Transverse speed of sound: calculated and measured

cubic ThO2. In the lab it is 3.12 km/s (fluorite, polycrystal). Calculations give 3.07 km/s with r2SCAN.

C40 VSi2 (P6222). In the lab it is 5.535 km/s (ultrasonic). Calculations give 5.753 km/s with PBEsol, 5.629 km/s with MACE-MPA-0 (machine-learned potential), 5.816 km/s with LDA, 5.85 km/s with r2SCAN and 5.654 km/s with PBE.

rock-salt SnTe (Fm-3m). Experiment gives 1750 m/s, or 1.75 km/s (ultrasonic pulse echo) and 1838 m/s, or 1.838 km/s. Calculations give 2.171 km/s with PBEsol, 2.105 km/s with PBE, 2.224 km/s with LDA, 1.89 km/s with SevenNet-l3i5 (machine-learned potential) and 2.069 km/s with vdW-DF.

CaMgSi2O6 (C2/c). In the lab it is 4.39 km/s (diopside, mean value for mineral), 4.51 km/s (pyroxene (diopside)) and 4.44 km/s (diopside). Calculations give 3.92 km/s with r2SCAN.

Er (P63/mmc). In the lab it is 1.84 km/s. Calculations give 1.89 km/s with r2SCAN.

tetragonal TmAgTe2. Experiment gives 1.625 km/s (polycrystal). Calculations give 1.79 km/s with r²SCAN+rVV10.

half-Heusler ZrCoSb (F-43m). Experiment gives 3.192 km/s, 3.134 km/s (quoted via Li et al. 2015), 3.12 km/s (give or take 0.22, at room temperature, by ultrasonic pulse-echo, on a polycrystal) and 3.144 km/s (half-Heusler, ceramic). Calculations give 3.26 km/s with r2SCAN, 3.1 km/s with RPBE, 3.09 km/s with optB88-vdW, 3.205 km/s with PBEsol and 3.09 km/s with rVV10.

Ca3Cr2Si3O12 (Ia-3d). In the lab it is 4.89 km/s (single crystal, isotropic average of Brillouin elastic constants). Calculations give 4.99 km/s with r²SCAN+U.